BeZnSn₂As₄ (I-4), (100) facet, 11.4 Å film / HISS+SOC / calculated min. direct gap: 1.548 eV
Rb2AgAuH6 (I4/mmm), (100) surface, 11.7 Å film / HISS / calculated min. direct gap: 4.030 eV
GeAsSe (C2/m), sheet, 1 layer / r2SCAN+D3(BJ)-ATM / calculated min. direct gap: 1.074 eV
ordered Rb₂S₀.₅Se₀.₅ (P4/mmm), (101) facet, 13.5 Å film / HSE06 / calculated min. direct gap: 2.538 eV
ScBiO4 (P2/c), (001) surface, 10.6 Å film / r2SCAN / calculated min. direct gap: 1.022 eV
Y₂BiSbO₈ (Cmmm), (010) facet, 3.6 Å film / r2SCAN+rVV10 / calculated min. direct gap: 1.062 eV
ordered Sc₀.₅In₀.₂₅Al₀.₂₅N (P4mm), (110) facet, 4.5 Å film / HISS / calculated min. direct gap: 3.057 eV
HgSb₂ (I4₁/amd), (110) facet, 8.2 Å film / r2SCAN / calculated min. direct gap: 0.693 eV
AgBi₃O₄Br₂ (Amm2), (110) facet, 5.9 Å film / PBEsol / calculated min. direct gap: 1.974 eV
BiSbSeTe₂ (R-3m) / LDA (remark: doubtful: the gap is so narrow that the bands may be crossed or inverted) / calculated min. direct gap: 0.070 eV
ordered Mg₀.₂₅Zn₀.₇₅S (Cm), (010) facet, 3.8 Å film / HSE06 / calculated min. direct gap: 4.306 eV; vs experiment: Mg0.25Zn0.75S (alloy, P63mc): band gap = 3.95 eV (film, 300 K, optical transmission)
InPS₂Se₂ (C2), (100) facet, 5.9 Å film / HSE06 / calculated min. direct gap: 2.091 eV
TeSe5 (C2) / PBEsol / calculated min. direct gap: 0.274 eV
Al₂NP (R3m), (11-20) facet, 8.7 Å film / HSE06 / calculated min. direct gap: 1.800 eV
InSiS3 (P-31m), sheet, 2 layers / HSE06+D3 / calculated min. direct gap: 2.927 eV
PbSnSe₂ (R3m), nanosheet, 1 layer / HSE06 / calculated min. direct gap: 1.497 eV